First-principles data

We ran SevenNet-l3i5+D3(BJ) (machine-learned potential) on Sb2SeTe2 (C2/m) (remark: without LO-TO splitting) and found that its highest-frequency Γ mode without LO–TO splitting is 184 cm-1. When Sb2SeTe2 (rhombohedral tetradymite-type, R-3m) is measured, the highest zone-centre phonon is 168 cm⁻¹ (300 K, polarised micro-Raman).